DFT results

Crystal & Symmetry & Case & Functional & Calculated E$_{g}$ [eV] & experiment \\
\hline
FeCo$_{9}$ & P$\bar{6}$m2 & - & WC & 0.00 & - \\
2H-molybdenum diselenide & - & - & GGA-PBE & 0.86 & band gap = 1.09 eV (2H) \\
GeSi5N8 & Pm & -3.6% biaxial strain in the (001) plane & vdW-DF-cx & 3.87 & - \\
MgCd$_{2}$Zn$_{3}$O$_{6}$ & C222 & +1% (010) biaxial strain & HSE06@PBE & 2.03 & - \\